Relaxed structures from a DFT study of ZnO (P63mc) with Ge on 6.25% of the Zn sites (2.6×10²¹ cm⁻³); periodic array of neutral dopants, at the undoped r2SCAN lattice

They can include metastable forms, forms that only their symmetry keeps from distorting, and reference structures, such as a clean host or a free molecule. Many lattices were held, and may come from another functional.

A doped cell (1 Ge, 16 O and 15 Zn atoms), relaxed in r2SCAN on the undoped crystal's lattice:
32
Lattice="6.471 0 0 3.2355 5.604 0 0 0 10.4233" pbc="T T T"
Ge 7.815 4.512 0.08
O 3.307 1.909 1.937
O 6.524 1.906 1.955
O 4.912 4.697 1.955
O 8.18 4.723 1.959
Zn 1.686 0.973 2.558
Zn 4.907 0.997 2.621
Zn 3.317 3.751 2.621
Zn 6.515 3.761 2.621
O 1.676 0.967 4.534
O 4.867 0.931 4.584
O 3.239 3.75 4.584
O 6.498 3.751 4.577
Zn 6.509 1.86 5.172
Zn 4.865 4.707 5.172
Zn 3.271 1.889 5.256
Zn 8.105 4.679 5.281
O 6.49 1.806 7.121
O 4.808 4.717 7.121
O 3.272 1.889 7.244
O 8.042 4.643 7.263
Zn 1.637 0.945 7.804
Zn 6.398 3.694 7.78
Zn 4.893 0.953 7.893
Zn 3.272 3.761 7.893
O 5.426 3.133 9.362
O 1.628 0.94 9.801
O 4.818 0.649 9.927
O 2.972 3.848 9.927
Zn 3.291 1.9 10.371
Zn 6.442 1.861 10.394
Zn 4.832 4.649 10.394
